Task: estimate the PET-OMat-S (machine-learned potential) result for Co1 Pt7 in Fm-3m.
Answer: G_Hill 63.04 GPa, Young's modulus E in the Hill approximation 172.8 GPa, elastic stiffness constant C11 277.6 GPa, elastic stiffness constant C12 195.4 GPa, elastic stiffness constant C44 83.95 GPa and isotropic Poisson ratio (VRH) 0.371

Task: estimate the DFT (LDA) result for B1 strontium sulphide (+1.6% axial strain along [111] at fixed cross-section).
Answer: theoretical VBM–CBM gap 2.3 eV
Experimentally, unstrained SrS (Fm-3m) has a band gap of 4.1 eV.

Q: What does DFT (r2SCAN) give for Gd1 S2 Tl1 in R-3m?
A: The net spin moment is 1.8 μB/atom.

Q: What does rev-vdW-DF2 give for boron monoselenide in R-3m (biaxial ε_∥ = -0.8%, (0001) plane)?
A: The ΔE vs. the undeformed cell is 1.810 meV/atom and the mean in-plane stress (negative in compression) is -2.212 GPa.